compound; space group; observed; theory; volume [Å³ per atom]
Cd₂Zn₄S₃TeSe₂; Cm, No. 8; -; DFT-r2SCAN; 24
Pd; Fm-3m; volume 14.75 Å³/atom (diffraction); DFT-PBEsol; 15
GeO₂; P6₃22, No. 182; GeO2 (P42/mnm): volume 9.26 Å³/atom (diffraction); DFT-PBE; 18
Cd2SeS; P-4m2; -; Stillinger-Weber (force field); 26
ordered Ta₀.₅Nb₀.₅Sb; Imm2, No. 44; -; PET-OMAD-S (machine-learned potential); 21
Cd3Zn2S2Se3; Cm; -; Stillinger-Weber (force field); 24
KLaHf₂O₆; I-42m, No. 121; -; DFT-PBEsol; 13
HgInAlO₄; R3m, No. 160; -; MACE-MPA-0 (machine-learned potential); 13
MgZnSnO₄; Imma, No. 74; -; DFT-PBEsol; 11
Zr₂GeSi₃N₈; Pm, No. 6; -; PET-MAD-S 1.6 (machine-learned potential); 13
Y₃InGa₂N₆; Cm, No. 8; -; DFT-PBEsol; 13
MoSi2; Fmmm; MoSi2 (I4/mmm): volume 13.42 Å³/atom (diffraction); PET-OMAD-S (machine-learned potential); 13
Co₃Ge₂Se₂; R-3m, No. 166; -; DFT-PBEsol; 14
ordered Cs₀.₂₅Rb₀.₇₅O; C2, No. 5; -; RPBE; 26
MgPb₄SnSe₆; P2/m, No. 10; -; DFT (LDA); 27
SnZn3O4; Cm; -; DFT-r2SCAN; 13